Calculated properties

Formula & Space group & System & Functional & Remark & Volume per atom [Å^3/atom] & lab value \\
\hline
monoclinic TiSi$_5$N$_8$ & #6 & - & SevenNet-0 (machine-learned potential) & - & 11.2 & - \\
tetragonal BiScAl$_2$O$_6$ & #121 & P = 8 GPa & r2SCAN+rVV10 & - & 9.6 & - \\
Sr2LaFeO6 & R-3 & - & DFT-PBE & - & 14.3 & - \\
ZrTaWN3 & P3m1 & at 5 GPa & PET-OMAD-S (machine-learned potential) & - & 10.5 & - \\
rhombohedral Ni$_3$Cu$_3$Sn$_2$ & #166 & - & DFT-r2SCAN & - & 13.3 & - \\
monoclinic Mn$_2$PBr & #8 & uniaxial strain ε = -1% along [100] & PET-OMat-S (machine-learned potential) & doubtful: it relaxed to a cell whose proportions differ from the given one's by over 8% & 17.7 & - \\
Li2SiO3 & Cmc21 & -1.2% biaxial strain in the (001) plane & rev-vdW-DF2 & - & 9.8 & unstrained Li2SiO3 (Cmc21): volume 9.83 Å³/atom (298 K, diffraction) \\
rhombohedral Ga$_3$AlP$_4$ & #160 & - & PET-OMat-S (machine-learned potential) & - & 20.9 & - \\
rhombohedral NaNdS$_2$ & #166 & - & r2SCAN+D3(BJ)-ATM & - & 23.8 & - \\
monoclinic HfV$_3$Si$_4$ & #6 & - & DFT-PBE & - & 14.4 & - \\
triclinic CuIn$_2$Se$_3$Br & #1 & uniaxial strain ε = +1% along [100] & DFT-PBE & - & 29.6 & - \\
cubic ScNiZn$_2$ & #225 & - & MACE-MPA-0 (machine-learned potential) & - & 14.9 & - \\